{"formula": "PtSSe", "sg": "P2₁/m, no. 11", "case": "sheet, 2-layer slab", "xc": "DFT-LDA", "valence band maximum below the vacuum level [eV]": 5.3}
{"formula": "TiVO₄", "sg": "I4̄m2, no. 119", "case": "(100) slab, t_film = 5.7 Å", "xc": "GGA-PBEsol", "magnetization M [μ_B/atom]": 0.1}
{"formula": "β-Ag2Te", "sg": "P21/c", "xc": "GGA-PBE", "mean atomic volume [Å^3/atom]": 23, "experiment": "volume = 22.61 Å³/atom (diffraction)"}
{"formula": "InGa3Se3S", "sg": "P3m1", "case": "As substituting for Se (site 1 of 3), 1 in 12", "xc": "HSE", "calculated width of the largest electronic gap close to E_F [eV]": 0.970, "calculated HOMO-LUMO gap [eV]": 0.000}
{"formula": "Y₂CaSe₄", "sg": "Fd3̄m, no. 227", "xc": "r²SCAN", "E_form [eV per atom]": -2.2}
{"formula": "SrAuSi₃", "sg": "I4mm, no. 107", "case": "(100) slab, t_film = 4.4 Å", "xc": "r²SCAN", "surface formation energy [J/m²]": 0.8}
{"formula": "PbCdTe₂", "sg": "R3̄m, no. 166", "case": "Sb_Pb, site fraction 1/7", "xc": "DFT-LDA", "energy of substitution [eV]": 0.7}
{"formula": "β-trisilicon tetranitride", "case": "(0001) slab, t_film = 4.4 Å", "xc": "GGA-PBE", "electron affinity (EA) [eV]": 4.6, "experiment": "Si3N4 (amorphous): electron affinity = 2.1 eV"}
{"formula": "CdCl2-type cobalt dichloride", "case": "sheet, 1 monolayer", "xc": "WC", "electron affinity (EA) [eV]": 6.0}
{"formula": "SnGeSiN₄", "sg": "Cc, no. 9", "xc": "GGA-PBEsol", "mean atomic volume [Å^3/atom]": 12}
{"formula": "TiNiSi2", "sg": "Pmn21", "case": "(100) surface, 9.5 Å film", "xc": "DFT-LDA", "workfunction [eV]": 4.5}
{"formula": "Ge", "sg": "P43212", "case": "(001) surface, 10.5 Å film, hydrogen-capped", "xc": "GGA-PBEsol", "electron affinity (EA) [eV]": 3.9}